* Hf2MoS6 (space group R-3), at 2 GPa: r²SCAN+D3(BJ) length of lattice vector a 6.066 Å, cell parameter along the c axis 16.90 Å, mass density 5.968 g/cm^3, average nearest-neighbour interatomic distance 2.470 Å, average distance from the Mo site to its 6 nearest neighbors 2.458 Å
* V₅MnB₈ (space group C2, monoclinic), (100)-plane biaxial strain: -1%: DFT (PBEsol) length of lattice vector a 4.202 Å, b-axis lattice constant 12.94 Å, cell parameter along the c axis 4.149 Å, mass density 5.832 g/cm^3, average nearest-neighbour interatomic distance 1.924 Å, shortest B–neighbor distance in the first coordination shell 1.713 Å
* ZnAg₂SiO₄ (space group Pc, monoclinic), (001)-plane biaxial strain: -1.6%: r2SCAN meta-GGA length of lattice vector a 5.388 Å, b-axis lattice constant 5.370 Å, cell parameter along the c axis 8.850 Å, mass density 6.030 g/cm^3, average nearest-neighbour interatomic distance 1.848 Å, shortest Si–neighbor distance in the first coordination shell 1.633 Å; vs experiment: ZnAg2SiO4 (Pc): a = 5.42 Å (powder X-ray diffraction, on the paper's own axes)
* C₅H₅BrClN (space group Pca2₁, orthorhombic), pressure: 2 GPa: r²SCAN+D3(BJ) length of lattice vector a 14.22 Å, b-axis lattice constant 3.956 Å, cell parameter along the c axis 10.28 Å, mass density 2.233 g/cm^3, average nearest-neighbour interatomic distance 1.221 Å, shortest H–neighbor distance in the first coordination shell 1.068 Å; vs experiment: C5H5BrClN (Pca21): a = 14.274, b = 4.44, c = 10.581 Å (297 K, diffraction, on the paper's own axes)
* V₂Ag₃LiK₂O₈ (space group P-4, tetragonal), (001)-plane biaxial strain: +2%: r2SCAN meta-GGA length of lattice vector a 5.755 Å, cell parameter along the c axis 7.100 Å, mass density 4.510 g/cm^3, average nearest-neighbour interatomic distance 1.999 Å, shortest Ag–neighbor distance in the first coordination shell 2.277 Å, longest Ag–neighbour distance in the first coordination sphere 2.359 Å
* AlBaBO₃F₂ (space group P6₃/m, hexagonal), pressure: 4 GPa: HSE06 hybrid DFT length of lattice vector a 4.838 Å, cell parameter along the c axis 9.188 Å, mass density 4.657 g/cm^3, average nearest-neighbour interatomic distance 1.718 Å, shortest Ba–neighbor distance in the first coordination shell 2.832 Å, longest Ba–neighbour distance in the first coordination sphere 2.867 Å; vs experiment: AlBaBO3F2 (P63/m) at ambient pressure: a = 4.882, c = 9.398 Å (diffraction)
* In4PAsSb2 (space group Aem2), at 1 GPa: r2SCAN meta-GGA length of lattice vector a 8.848 Å, b-axis lattice constant 8.825 Å, cell parameter along the c axis 12.43 Å, mass density 5.534 g/cm^3, average nearest-neighbour interatomic distance 2.640 Å, shortest As–neighbor distance in the first coordination shell 2.626 Å
* Cu₂Rh₆Ca₃Ba (space group R3m, rhombohedral), uniaxial [0001] strain of -3.6%: r2SCAN meta-GGA length of lattice vector a 5.456 Å, cell parameter along the c axis 24.61 Å, mass density 7.869 g/cm^3, average nearest-neighbour interatomic distance 2.705 Å, shortest Rh–neighbor distance in the first coordination shell 2.550 Å, longest Rh–neighbour distance in the first coordination sphere 3.163 Å
* TiSiO₄ (space group Pmmm, orthorhombic), (001)-plane biaxial strain: -3%: DFT (PBEsol) length of lattice vector a 2.714 Å, b-axis lattice constant 6.073 Å, cell parameter along the c axis 6.359 Å, mass density 4.435 g/cm^3, average nearest-neighbour interatomic distance 1.799 Å, shortest Ti–neighbor distance in the first coordination shell 1.861 Å
* C₁₄H₁₆Cl₂N₂O₆ (space group P-1, triclinic), (100)-plane biaxial strain: +1.2%: r²SCAN+D3(BJ) length of lattice vector a 4.891 Å, b-axis lattice constant 7.259 Å, cell parameter along the c axis 11.93 Å, mass density 1.649 g/cm^3, average nearest-neighbour interatomic distance 1.161 Å, shortest C–neighbor distance in the first coordination shell 1.086 Å; vs experiment: C14H16Cl2N2O6 (P-1): a = 4.966, b = 7.477, c = 11.845 Å (single crystal, 180 K, single-crystal X-ray diffraction, on the paper's own axes)
* L12 GaFe₃: DFT (PBEsol) length of lattice vector a 3.598 Å, mass density 8.458 g/cm^3, average nearest-neighbour interatomic distance 2.544 Å, shortest Fe–neighbor distance in the first coordination shell 2.544 Å, longest Fe–neighbour distance in the first coordination sphere 2.544 Å; vs experiment: a = 3.679 Å (diffraction)
* SmB₅C (space group P4mm, tetragonal): DFT (PBEsol) length of lattice vector a 4.128 Å, cell parameter along the c axis 3.896 Å, mass density 5.413 g/cm^3, average nearest-neighbour interatomic distance 1.792 Å, shortest C–neighbor distance in the first coordination shell 1.539 Å, longest C–neighbour distance in the first coordination sphere 1.671 Å
* C₄Cl₃CoO₄Si (space group R3, rhombohedral): HSE06+D3 length of lattice vector a 10.02 Å, cell parameter along the c axis 8.972 Å, mass density 1.952 g/cm^3, average nearest-neighbour interatomic distance 1.469 Å, shortest C–neighbor distance in the first coordination shell 1.135 Å, longest C–neighbour distance in the first coordination sphere 1.142 Å
* Ni3In (space group P63/mmc), at 16 GPa: r2SCAN meta-GGA length of lattice vector a 5.142 Å, cell parameter along the c axis 4.092 Å, mass density 10.31 g/cm^3, average nearest-neighbour interatomic distance 2.467 Å, shortest Ni–neighbor distance in the first coordination shell 2.432 Å, longest Ni–neighbour distance in the first coordination sphere 2.711 Å; vs experiment: Ni3In (Ni3Sn type, P63/mmc) at ambient pressure: a = 5.32 Å
* Mo₂TiHfO₁₀ (space group P-1, triclinic), uniaxial [001] strain of +2.4%: r2SCAN meta-GGA length of lattice vector a 5.587 Å, b-axis lattice constant 5.757 Å, cell parameter along the c axis 7.711 Å, mass density 4.432 g/cm^3, average nearest-neighbour interatomic distance 1.805 Å, shortest Hf–neighbor distance in the first coordination shell 2.044 Å
* TaNiB (space group Cmcm), at 8 GPa: r2SCAN meta-GGA length of lattice vector a 3.233 Å, b-axis lattice constant 13.09 Å, cell parameter along the c axis 3.026 Å, mass density 12.98 g/cm^3, average nearest-neighbour interatomic distance 2.119 Å, shortest B–neighbor distance in the first coordination shell 1.776 Å
* rosiaite (PbSb₂O₆), pressure: 7.5 GPa: r2SCAN meta-GGA length of lattice vector a 5.274 Å, cell parameter along the c axis 5.133 Å, mass density 7.344 g/cm^3, average nearest-neighbour interatomic distance 2.037 Å, shortest Pb–neighbor distance in the first coordination shell 2.486 Å, longest Pb–neighbour distance in the first coordination sphere 2.486 Å; vs experiment: PbSb2O6 (hexagonal, P-31m) at ambient pressure: a = 5.298, c = 5.375 Å (X-ray diffraction)
* Al₃CoTi₄ (space group Cm, monoclinic), (001)-plane biaxial strain: +0.5%: r2SCAN meta-GGA length of lattice vector a 10.58 Å, b-axis lattice constant 3.038 Å, cell parameter along the c axis 9.083 Å, mass density 4.461 g/cm^3, average nearest-neighbour interatomic distance 2.615 Å, shortest Al–neighbor distance in the first coordination shell 2.551 Å
* Al₂TiSr₃O₉ (space group P-3m1, trigonal), uniaxial [0001] strain of +1%: r2SCAN meta-GGA length of lattice vector a 5.410 Å, cell parameter along the c axis 6.718 Å, mass density 4.960 g/cm^3, average nearest-neighbour interatomic distance 2.068 Å, shortest Sr–neighbor distance in the first coordination shell 2.705 Å, longest Sr–neighbour distance in the first coordination sphere 2.751 Å
* GaNa₄Cl₅ (space group C2/m, monoclinic), (001)-plane biaxial strain: +1%: HSE06 hybrid DFT length of lattice vector a 13.66 Å, b-axis lattice constant 4.081 Å, cell parameter along the c axis 9.957 Å, mass density 2.339 g/cm^3, average nearest-neighbour interatomic distance 2.836 Å, shortest Cl–neighbor distance in the first coordination shell 2.811 Å
* LiTiSe2 (space group P-3m1), at 4 GPa: DFT (PBEsol) length of lattice vector a 3.502 Å, cell parameter along the c axis 6.285 Å, mass density 5.292 g/cm^3, average nearest-neighbour interatomic distance 2.554 Å, average distance from the Ti site to its 8 nearest neighbors 2.696 Å; vs experiment: LiTiSe2 (1T, P-3m1) at ambient pressure: a = 3.64, c = 6.45 Å (nominal Li content, powder X-ray diffraction)
* AgOsTaO₆ (space group P312, trigonal), (0001)-plane biaxial strain: +1%: r2SCAN meta-GGA length of lattice vector a 5.280 Å, cell parameter along the c axis 4.752 Å, mass density 8.323 g/cm^3, average nearest-neighbour interatomic distance 2.004 Å, shortest Ag–neighbor distance in the first coordination shell 2.371 Å, longest Ag–neighbour distance in the first coordination sphere 2.371 Å
* Ni₄PtFeMn₄ (space group P4mm, tetragonal), (001)-plane biaxial strain: -0.8%: DFT (PBEsol) length of lattice vector a 2.870 Å, cell parameter along the c axis 14.62 Å, mass density 9.728 g/cm^3, average nearest-neighbour interatomic distance 2.476 Å, shortest Pt–neighbor distance in the first coordination shell 2.559 Å, longest Pt–neighbour distance in the first coordination sphere 3.065 Å
* Ti4Al2CN (space group P-31m): r2SCAN meta-GGA length of lattice vector a 5.238 Å, cell parameter along the c axis 13.60 Å, mass density 4.184 g/cm^3, average nearest-neighbour interatomic distance 2.274 Å, shortest Al–neighbor distance in the first coordination shell 2.833 Å, longest Al–neighbour distance in the first coordination sphere 3.025 Å; vs experiment: Ti2AlC0.5N0.5 (alloy, 211 MAX phase, P63/mmc): density 4.2 g/cm³